We ran PBEsol on Cs2Ca2H2ClF3 [Fmmm, orthorhombic] and found that its bulk modulus K is 36 GPa.
We ran BLYP on Ga(Ge) in TaGe2 [P3212, trigonal] (1/18 substitution) (remark: doubtful: it includes the strain energy of another functional's geometry) and found that its ΔE_sub is -0.3 eV.
When Au(Rh) (site 1 of 3) in Y2Rh4AlGe3 [P-4m2, tetragonal] (25% Au doping) is calculated with BEEF-vdW, the electronic density of states near the Fermi level (within about 0.4 eV) is 0.645 states/eV per atom.
When a (10-10) film of Cu7Zn2 (about 12 Å thick, with Au for the outermost Cu) is calculated with r2SCAN, the work function Φ is 4.9 eV.
We ran LAK on MnReIr8 [P4/m, tetragonal] and found that its electronic density of states near the Fermi level (within about 0.4 eV) is 0.750 states/eV per atom, its spin polarization near the Fermi level is 1.32 % and its largest local magnetic moment (spin contribution) is 3.740 μB.
When V(B) (q = 0) in CaRh2B2 [Fddd, orthorhombic] (supercell of 30 atoms) is calculated with PBEsol, the electronic density of states near the Fermi level (within about 0.4 eV) is 0.249 states/eV per atom.
We ran HSE06 on LaYO3 [Pmn21, orthorhombic] and found that its atomic volume is 14 Å³ per atom.
When Pb(Ge) (site 1 of 2) in Y8Ge5Te [I-4, tetragonal] (1/10 substitution) is calculated with PBEsol, the electronic density of states near the Fermi level (within about 0.4 eV) is 0.673 states/eV per atom.
We ran HSE06 on Nb2Cr3Fe [R-3m, rhombohedral] and found that its electronic density of states near the Fermi level (within about 0.4 eV) is 0.382 states/eV per atom, its spin polarization near the Fermi level is 17.25 % and its largest local magnetic moment (spin contribution) is 3.059 μB.
When Sc5Co [C2/m, monoclinic] is calculated with PBEsol (remark: without LO-TO splitting), the highest Γ-point phonon frequency is 246 cm-1.
When YC2 [Fmmm, orthorhombic] is calculated with PBEsol, the atomic volume is 13 Å³ per atom. Experiment gives YC2 (I4/mmm) a volume of 13.95 Å³/atom (diffraction).
When V(Zr) (q = 0) (site 3 of 8) in Zr7As4 [P-1, triclinic] (supercell of 44 atoms) is calculated with HSE12s, the electronic density of states near the Fermi level (within about 0.4 eV) is 0.526 states/eV per atom.